compound  space group  case  lab value  method  remark  result
monoclinic ZnAs2(0 0 1) surface  -  7.8 Å film  -  HSE12  -  EA 3.54 eV
Ti3WGeSi7  P2  neutral Si vacancy (site 6 of 7), 36-atom cell  -  HISS  -  density of states within about 0.4 eV of the Fermi energy 0.281 states/eV per atom
Ni2In2Bi(11-20) surface  P3m1  6.6 Å film  -  MACE-MPA-0 (machine-learned potential)  -  specific surface energy 0.68 J/m²
CdHg2Zn2Te5  C2  -  -  hybrid DFT (HSE06)  -  formation energy from the elements -0.47 eV atom⁻¹
RuRhNiAl3  P4mm  -  -  WC  -  density of states within about 0.4 eV of the Fermi energy 0.319 states/eV per atom
Sr2CdO3(10-10) surface  P-3m1  6.1 Å film  -  DFT (PBEsol)  doubtful: the cells may differ in a second way, such as a distortion that only some of them made, so their differences needn't come from the stated change  theoretical electronic band gap 1.68 eV
YbMgSi  Pnma  Cd substituting for Mg, 1 in 8  -  optB86b-vdW  -  density of states within about 0.4 eV of the Fermi energy 0.168 states/eV per atom
GdH2O2Cl  P21/m  Hf substituting for Gd, 1 in 4  -  PET-OMat-S (machine-learned potential)  -  substitutional energy 1.58 eV
rhombohedral Ni3Se2(0001) surface  -  19.0 Å film  -  rVV10  doubtful: it includes the strain energy of another functional's geometry  specific surface energy 1.24 J/m²
TiAl2  I41/amd  vanadium at the Ti position, 1 in 8  -  MS1  doubtful: it includes the strain energy of another functional's geometry  substitutional energy 0.74 eV
AgIn4  I4/m  -  -  r²SCAN+SOC  -  volume 23.9 A^3/atom
Sc2CuGa3(11-20) surface  P3m1  4.2 Å film  -  DFT (r2SCAN)  -  theoretical electronic band gap 0.00 eV
CuSnBi  F-43m  neutral Bi-on-Sn antisite, 24-atom cell  -  DFT (r2SCAN)  -  theoretical energy separation between the highest filled and lowest empty states 0.000 eV
MoVS4  -  neutral S vacancy defect (Va_S) (next to 1 Mo and 2 V) in a sheet, 36-atom cell  -  DFT (LDA)  -  work function 5.88 eV
CaPdAgSi2  -  (100)-oriented slab, about 10 Å thick  -  DFT (r2SCAN)  -  theoretical electronic band gap 0.00 eV
Sb2OS2  Cmc21  -  -  rVV10  doubtful: it includes the strain energy of another functional's geometry  formation energy from the elements -0.65 eV atom⁻¹
La2IrPd  Fm-3m  Ni at the Ir position (Ni_Ir), 1 in 8  -  DFT (LDA)  doubtful: it includes the strain energy of another functional's geometry  substitutional energy 0.88 eV
Mg3PdAl3Ge2  P-62m  -  -  vdW-DF3-opt2  -  formation energy from the elements -0.38 eV atom⁻¹
Zr2AuZn  P4/mmm  (110) surface, 8.7 Å film  -  DFT (r2SCAN)  -  density of states within about 0.2 eV of the Fermi energy 1.080 states/eV per atom
Cu3BiO4  Pm-3n  -  -  PBEsol+D3(BJ)  -  density of states within about 0.4 eV of the Fermi energy 0.410 states/eV per atom
cassiterite (SnO2)  -  Au at the Sn position (Au_Sn), 1 in 8  undoped SnO2 (rutile, P42/mnm): band gap = 3.8 eV (powder, UV-vis-NIR diffuse reflectance)  DFT (LDA)  doubtful  theoretical width of the largest electronic gap close to EF 0.432 eV
Fe2Co2Ni  I4mm  (100) surface, 6.1 Å film  -  DFT (PBEsol)  -  work function 4.44 eV
Rh2PdSi2  P4/mbm  (101) surface, 10.3 Å film  -  HISS  -  theoretical electronic band gap 0.00 eV
B7N4P3  Imm2  Si at the B position (Si_B) (site 5 of 7), 14.3% Si  -  hybrid DFT (HSE06)  -  theoretical energy separation between the highest filled and lowest empty states 0.000 eV